compound, symmetry, system, functional, result, measured
HgZnTe₂, No. 122, at p = 4.5 GPa, r2SCAN+D4+SOC, calculated direct band gap 0.658 eV, -
KLaAg₂I₆, No. 146, -, r2SCANh, calculated direct band gap 2.957 eV, -
RbP₃, No. 140, -, HSE06 hybrid DFT, calculated direct band gap 1.962 eV, -
Al₃InS₆, No. 146, -, DFT-LDA, calculated direct band gap 2.328 eV, -
Mg₅SeTe₄, No. 119, under biaxial strain of -2% in the (001) plane, HSEsol, calculated direct band gap 2.906 eV, -
Sc₂InYN₄, No. 160, -, GW (G₀W₀@r2SCAN), calculated direct band gap 2.493 eV, -
AlBN₂, No. 160, under biaxial strain of +3% in the (0001) plane, vdW-DF, calculated direct band gap 4.316 eV, -
KHBr2, R-3m, -, rSCAN, calculated direct band gap 5.155 eV, -
BeCd₃O₄, No. 121, -, HSE06 hybrid DFT, calculated direct band gap 1.614 eV, -
LiHfNO, No. 59, fixed LiTiNO cell, TPSSh, calculated direct band gap 1.870 eV, -
B₄PAsSb₂, No. 25, -, HSE06 hybrid DFT, calculated direct band gap 0.945 eV, -
Ga₄AlBN₆, No. 146, "+2% [0001] uniaxial strain, lateral dimensions fixed", DD-r2SCANH, calculated direct band gap 4.400 eV, -
cinnabar (mercury sulfide), No. 154, -, SOGGA, calculated direct band gap 1.391 eV, "band gap = 2.0 eV (α (cinnabar, hexagonal))"
tetragonal yttrium oxyfluoride, No. 129, applied [110]–[001] shear of +1.5%, CAM-B3LYP, calculated direct band gap 9.915 eV, unstrained YOF (R-3m): band gap = 7.2 eV (powder)
BaZnS₂, No. 166, -, GW (G₀W₀@r2SCAN), calculated direct band gap 5.107 eV, -
CsVCl₆, No. 148, -, rSCAN, calculated direct band gap 1.200 eV, -
Al₃PAs₂, No. 119, at p = 2 GPa, mBJ, calculated direct band gap 2.503 eV, -
Ag₄Cl₃Br, No. 121, +1.5% strain applied along the [001] axis, HSE06 hybrid DFT, calculated direct band gap 2.628 eV, -
HP-Bi2O3, P31c, -, HSE06 hybrid DFT, calculated direct band gap 2.732 eV, "Bi2O3 (β, tetragonal, P-421c): band gap = 2.58 eV"
GeTiO₄, No. 9, under biaxial strain of -1% in the (100) plane, HSE12, calculated direct band gap 6.925 eV, -
Ag₂SnGeBr₆, No. 146, -1.5% strain applied along the [0001] axis, HSE06 hybrid DFT, calculated direct band gap 3.687 eV; strain energy 0.233 meV/atom; uniaxial stress σ (positive in tension) -0.160 GPa, -
Ag₂SI₄, No. 87, -, r2SCANh, calculated direct band gap 2.239 eV, -
MgH2, Pnma, -, HSE06 hybrid DFT, calculated direct band gap 4.380 eV, -
Cs₂HgSiSe₄, No. 82, fixed Cs₂HgGeSe₄ cell, DFT-LDA, calculated direct band gap 1.466 eV, -